Calculated properties

[r²SCAN] AgCd [Pm-3m]: cell volume per atom = 18.7 Å3/atom [measured: volume = 18.46 Å³/atom (diffraction)]
[r²SCAN] Al₃USi [P2/m]: cell volume per atom = 18.3 Å3/atom
[r²SCAN] Sn₁₈Al₆Nb₃₀O [P6̄2m], no spin: cell volume per atom = 18.5 Å3/atom
[r²SCAN+rVV10] HfPdF₈ [C2/m]: cell volume per atom = 12.5 Å3/atom
[r²SCAN] K4GeO4 [P-1]: cell volume per atom = 18.3 Å3/atom [measured: volume = 18.37 Å³/atom (diffraction)]
[PBEsol] LaRu3B2 [P6/mmm]: cell volume per atom = 13.3 Å3/atom [measured: volume = 13.63 Å³/atom (diffraction)]
[r²SCAN] Ni2TaAl [Fm-3m]: cell volume per atom = 13.1 Å3/atom
[r²SCAN+rVV10] ReO₃Br [Pmn2₁]: cell volume per atom = 20.0 Å3/atom
[r²SCAN] RhTcNb₂As₂ [P2₁/m]: cell volume per atom = 15.5 Å3/atom
[r²SCAN] Co₂SmGe₂ [I4/mmm]: cell volume per atom = 16.3 Å3/atom
[r²SCAN] CoPt4CuAl2 [I4/mmm]: cell volume per atom = 13.8 Å3/atom
[r²SCAN+rVV10] vacancy-ordered double perovskite Cs₂TeCl₆: cell volume per atom = 31.0 Å3/atom [measured: volume = 31.65 Å³/atom (diffraction)]
[r²SCAN+rVV10] Ba2Pd [R-3m]: cell volume per atom = 44.7 Å3/atom
[r²SCAN+rVV10] BaSbO₂I [Cmcm]: cell volume per atom = 24.1 Å3/atom
[PBE] RuCeB₂ [Pnma]: cell volume per atom = 12.9 Å3/atom
[r²SCAN] PbSiO₄ [I4₁/amd]: cell volume per atom = 11.6 Å3/atom
[r²SCAN] Rh2Ir2Pd [I4/mmm]: cell volume per atom = 14.2 Å3/atom
[r²SCAN+rVV10] CuGaSiTe4 [I-4]: cell volume per atom = 28.9 Å3/atom
[PBE] Ru₃Pa [Pm3̄m]: cell volume per atom = 16.5 Å3/atom
[PBE] AlZrSc₂ [I4/mmm]: cell volume per atom = 21.3 Å3/atom
[r²SCAN] Bi₂LuO₄I [P4/mmm]: cell volume per atom = 18.3 Å3/atom [measured: volume = 17.89 Å³/atom (diffraction)]
[r²SCAN] CuMg [Pm3̄m]: cell volume per atom = 15.2 Å3/atom
[r²SCAN] ThNa₂P₂ [R3̄m]: cell volume per atom = 25.3 Å3/atom
[r²SCAN+rVV10] LuTlO₂Cl₂ [P2₁/m]: cell volume per atom = 20.7 Å3/atom